r2SCAN predicts that Ba4SrCo2N4 in P2_1/c has a V/N of 23.9 Å³ per atom.
r2SCAN+rVV10 gives BiMgCdAlTe2 in P6_3mc a V/N of 33.2 Å³ per atom.
r2SCAN+rVV10 gives Rb2HgZn2GeTe6 in C2/c a V/N of 35.0 Å³ per atom.
r2SCAN gives SmNiB4 in Pbam a V/N of 10.0 Å³ per atom.
r2SCAN gives rock-salt YTe in Fm-3m a V/N of 29.3 Å³ per atom. Experimentally, YTe (Fm-3m) has a volume of 28.57 Å³/atom (diffraction).
r2SCAN predicts that Nb3S4 in P6_3/m has a V/N of 19.5 Å³ per atom.
r2SCAN+rVV10 predicts that MgCd2P2 in P3m1 has a V/N of 21.9 Å³ per atom.
r2SCAN predicts that MnSc2S4 in Fd-3m has a V/N of 21.3 Å³ per atom. When MnSc2S4 (Fd-3m) is measured, the volume is 21.30 Å³/atom (diffraction).
optB86b-vdW predicts that zinc-blende copper(I) chloride has a V/N of 19.3 Å³ per atom. Experimentally, it has a volume of 19.90 Å³/atom (diffraction).
r2SCAN+U predicts that Lu2Cu3GaO6 in P63/mcm has a V/N of 13.3 Å³ per atom.
r2SCAN+rVV10 gives Hg13Cd2As8Cl12 in P2_1/c a V/N of 25.9 Å³ per atom.
r2SCAN+rVV10 gives NaInGeSe4 in I-4 a V/N of 27.5 Å³ per atom.
r2SCAN predicts that La3CdRh4O14 in C2 has a V/N of 12.6 Å³ per atom.
r2SCAN gives B7O3N5 in R3m a V/N of 6.2 Å³ per atom.
r2SCAN predicts that SiPN3 in Pna21 has a V/N of 11.2 Å³ per atom.
r2SCAN gives Cs8AuIn8Ga3 in R-3c a V/N of 42.6 Å³ per atom.